DFT results

r2SCAN predicts that rhombohedral C1 Si1 (R-3m) has an atomic volume of 10.9 Å³ per atom. Measurements on C1 Si1 (R3m) find a volume of 10.33 Å³/atom (diffraction).